First-principles data

Within SevenNet-l3i5+D3(BJ) (machine-learned potential), AgCd2InS4 in I-42m is found to have an elastic constant C44 of 19.59 GPa, a Poisson's ratio (Hill average) of 0.395, a longitudinal speed of sound in a polycrystal of 4.004 km/s, a transverse speed of sound in a polycrystal of 1.671 km/s and an elastic Debye temperature of 193.1 K. Within r2SCAN+D3(BJ), Ga2Te2Se in Cm (remark: doubtful) is found to have an electron effective mass of 0.26 m_e. Within PBEsol+SOC, AgCoNi2 in R-3m is found to have a magnetic moment of 0.71 μB/atom. Within optB86b-vdW, Be2Cd3STe4 in Imm2 is found to have a hole mass (harmonic mean over directions) of 0.454 m_e. Within PBEsol, C15 Laves phase BaPt2 is found to have a volume of 20.5 Å³/atom. Ba3In4O9 in R-3 was studied in MACE-MPA-0 (machine-learned potential), where its elastic constant C44 equals 29.70 GPa, its Poisson's ratio (Hill average) equals 0.307, its longitudinal speed of sound in a polycrystal equals 5.008 km/s, its transverse speed of sound in a polycrystal equals 2.641 km/s and its elastic Debye temperature equals 348.2 K. germanium oxide in Ibam (at 6 GPa) was studied in r2SCAN+D3(BJ), where its lowest optical phonon at the zone centre (negative if imaginary) equals 151.0 cm⁻¹. Te in Pm-3m was studied in HSE06 (remark: doubtful: it includes the strain energy of another functional's geometry), where its energy relative to the P3121 structure equals 102.5 meV/atom. Within rVV10, MoSSe in Cm (remark: without LO-TO splitting) is found to have a highest zone-center phonon of 411 cm-1. In the lab, MoSSe (Janus 2H-type monolayer, P3m1) shows a highest zone-centre phonon of 444 cm⁻¹ (monolayer, 10 K, Raman). Within r2SCAN+rVV10, L10 IrTi is found to have a density of states within about 0.2 eV of the Fermi level of 0.873 states/eV per atom, a mean Fermi velocity of 4.546 10⁵ m/s and an energy relative to the Cmmm structure of 25.51 meV/atom. ordered In0.75Al0.25Sb0.75As0.25 in Cm (uniaxial ε_[100] = -1.5%, ε⊥ = 0) was studied in PBEsol, where its energy relative to the unstrained cell equals 1.873 meV/atom and its uniaxial stress, positive in tension equals -1.288 GPa. Ga5N2Sb3 in Imm2 was studied in PBEsol, where its density of states within about 0.2 eV of the Fermi level equals 0.243 states/eV per atom. Within r2SCAN, AsBiO6Sr in P312 is found to have a lattice constant a of 5.243 Å, a lattice constant c of 5.381 Å, a density of 6.060 g/cm³ and a mean distance to the nearest neighbour of 1.957 Å. Within HISS+SOC, As2Bi6La3Sb in C2/m (biaxial ε∥ = +0.5%, (010) plane) is found to have a calculated band gap of 0.00 eV. CrIr2Zn in Cmmm was studied in r2SCAN, where its volume equals 13.3 Å³/atom. Nb2CoIr3 in R-3m was studied in MS-PBEl (remark: doubtful), where its volume equals 14.9 Å³/atom. NNbTi in P31m was studied in PBEsol, where its formation energy equals -1.28 eV/atom. AgAsCu2Te4 in Pmn2_1 was studied in r2SCAN (remark: without LO-TO splitting), where its highest zone-center phonon equals 199 cm-1. CsLiS2Zn in I-4m2 was studied in PBE0, where its highest zone-centre vibration of the computed cell equals 428.7 cm⁻¹. Within PBEsol, H2KPtRb in R3m is found to have a static dielectric constant of 6.1. Co3RhZn4 in P4/mmm (in the unit cell of RhPt3Zn4) was studied in r2SCAN (remark: doubtful), where its lowest optical phonon at the zone centre (negative if imaginary) equals -159.7 cm⁻¹. digallium triselenide in Pbcn was studied in PBEsol, where its calculated band gap equals 0.00 eV. When Ga2Se3 (phase not stated) is measured, the band gap is 1.9 eV. Within PET-OMAD-S+D3(BJ) (machine-learned potential), CuGaHg2STe3 in Cm (biaxial ε∥ = +2.4%, (001) plane) is found to have an energy relative to the unstrained cell of 4.060 meV/atom and a mean in-plane stress, positive in tension of 0.971 GPa. Within r2SCAN, CaTlSbBr2Cl4 in C2 (-3% uniaxial strain along [001]) is found to have a volume of 33.6 Å³/atom.